compound, space group, case, method, remark, result, measured
calcium oxide, -, -2.4% uniaxial strain along [110], TM, -, average volume per atom 14 Å³ per atom, "unstrained CaO (Fm-3m): volume 13.95 Å³/atom (298 K, diffraction)"
Mg3Zn3S2Se4, No. 156, -, HSE06, -, calculated bandgap energy 2.8 eV, -
Mn-Ni-Pd compound MnNi5Pd2, No. 139, on the lattice of MnNi5Cu2, PBEsol, -, density of electronic states g(E) within roughly 0.2 eV on either side of the Fermi level 1.334 states/eV per atom; spin polarization P close to the Fermi level 4.63 %; largest single-site spin moment (m_max) 2.702 μ_B, -
nickel tantalum chloride NiTa2Cl12, No. 2, -1.2% uniaxial strain along [100], r²SCAN+rVV10, -, average volume per atom 23 Å³ per atom, -
V-W-Fe compound V6WFe, No. 123, -, SevenNet-l3i5 (machine-learned potential), -, average volume per atom 13 Å³ per atom, -
C6H4S4, No. 14, at 3 GPa, mTASK, -, CBM effective mass 0.98 mₑ, -
lead cadmium tin selenide PbCdSnSe3, No. 156, -, HSE06, -, calculated bandgap energy 0.6 eV, -
Zn2Hg2SSe3, P-421m, -, HSE06, -, formation enthalpy -0.6 eV atom⁻¹, -
magnesium bismuth oxide MgBi2O6, No. 162, -, r²SCAN+rVV10, -, "calculated direct gap Eg,dir 0.759 eV", MgBi2O6 (P42/mnm): optical gap 1.61 eV (diffuse reflectance)
CdSnO3, R-3c, +2% biaxial strain in the (0001) plane, DD-r²SCANH, -, calculated bandgap energy 2.7 eV, unstrained CdSnO3 (perovskite): band gap 3.0 eV
MnGa2SbO8, No. 65, at 5 GPa, HSE06, -, largest single-site spin moment (m_max) 2.619 μ_B, -
rubidium rhenium fluoride RbReF6, No. 225, -, LDA, -, total magnetic moment per atom 0.2 μ_B/atom, -
ordered ZrAuAl0.25Ga0.75, No. 215, +2% uniaxial strain along [001], HSE06, -, calculated bandgap energy 0.9 eV, -
carbon disulfide, No. 62, at 1 GPa, rVV10, -, calculated bandgap energy 2.3 eV, -
Pb2CoTeO6, No. 148, -, PBEsol+SOC, "doubtful: the run may have ended in a false, metastable or unconverged electronic or spin state", largest single-site spin moment (m_max) 2.543 μ_B; largest orbital moment magnitude on any atom 0.366 μ_B, "Pb2CoTeO6 (P21/c): ordered moment 2.43 μB (for Co, at 5 K, by neutron diffraction, on a powder)"
mercury zinc antimonide Hg2ZnSb2, No. 156, -, PBEsol, -, calculated bandgap energy 0.0 eV, -
scandium silver arsenide ScAg5As, No. 123, -1% biaxial strain in the (001) plane, SevenNet-l3i5 (machine-learned potential), -, strain energy 0.802 meV/atom; ⟨σ∥⟩ (tension positive) -0.654 GPa, -
Ca-Zn compound CaZn, No. 221, -, RPA@r²SCAN, -, formation enthalpy -0.2 eV atom⁻¹, -
Fe-Tl compound FeTl3, No. 136, -, PBEsol, -, density of electronic states g(E) within roughly 0.4 eV on either side of the Fermi level 0.551 states/eV per atom; spin polarization P close to the Fermi level -2.53 %; largest single-site spin moment (m_max) 2.294 μ_B, -
Cr-Al compound CrAl, No. 129, -, HSE06, -, elastic Debye temperature θD 698.2 K, -
nickel phosphorus trisulfide, No. 12, +1% uniaxial strain along [100], HSEsol, -, calculated bandgap energy 2.7 eV, "unstrained NiPS3 (monoclinic, C2/m): optical gap 1.6 eV"
lutetium cobalt arsenide LuCo2As2, No. 139, -, WC, -, total magnetic moment per atom 0.3 μ_B/atom, -
vanadium indium oxide V2InO6, No. 12, +1.5% biaxial strain in the (001) plane, r2SCAN, -, longest In–neighbour distance in the first coordination sphere 2.236 Å; strain along the (001) plane normal -1.383 %, -
technetium platinum oxide TcPt3O6, No. 65, -, HSE06, -, elastic Debye temperature θD 447.4 K, -
manganese silicide Mn4Si7, No. 116, "+1.6% uniaxial strain along [001], other dimensions held", HSE06, -, calculated bandgap energy 1.4 eV, "unstrained Mn4Si7 (P-4c2): band gap 0.6 eV (from intrinsic conduction above 500 C, compositions MnSi1.73 to MnSi1.75)"
Nb-V-Ni compound Nb2VNi, No. 40, "+1.6% uniaxial strain along [010], other dimensions held", HSEsol+SOC, -, calculated bandgap energy 0.0 eV, -
Ba-Ga compound Ba5Ga, No. 123, -, r2SCAN, -, formation enthalpy -0.1 eV atom⁻¹, -
Y-Ni-Zn compound YNi2Zn, No. 51, -, r2SCAN, -, formation enthalpy -0.4 eV atom⁻¹, -
W-Ir-Co compound WIr2Co, No. 40, -, BEEF-vdW, doubtful, average volume per atom 14 Å³ per atom, -
lanthanum lutetium tantalum oxide LaLu2TaO7, No. 63, +1.5% biaxial strain in the (001) plane, HSE06+BSE, -, power reflection coefficient at 589 nm 13.50 %; n(589 nm) 2.162, -
BeCu2GeS4, I-4, -1.5% biaxial strain in the (001) plane, GW (G0W0@r²SCAN), -, "calculated direct gap Eg,dir 2.193 eV; median of the optical transition energies 6.361 eV", -
ZrNH, No. 93, -, r2SCAN, -, formation enthalpy -1.1 eV atom⁻¹, -